First-principles data

crystal  space group  system  functional  calculated minimum direct band gap [eV]  observed
Al4P3As  Cm  (010) surface, 3.9 Å film  rev-vdW-DF2  2.266  -
cubic sodium selenoantimonate  I-43m  (001) facet, 11.1 Å slab  r2SCAN+D4  1.634  -
InAl2P3  P3m1  -  HSEsol  2.731  -
bismuth telluride  R-3m  2D sheet, thickness of 2 layers  r2SCAN+D3(BJ)  0.761  bulk Bi2Te3 (R-3m): smallest direct gap 0.18 eV
Pb2SeTe  R-3m  (11-20) facet, 9.0 Å slab  HSEsol  1.537  bulk PbSe0.5Te0.5 (alloy, Fm-3m): band gap 0.3 eV (300 K, optical gap)
LiI  Fm-3m  (110) surface, 10.5 Å film  HSE06@PBE  4.462  bulk LiI (Fm-3m): band gap 6.4 eV
Mo4Se7S  R3m  2D sheet, 1-layer  HSE06@PBE  1.927  -
PbSb2O6  P-31m  (11-20) surface, 5.4 Å film  PBE  2.601  -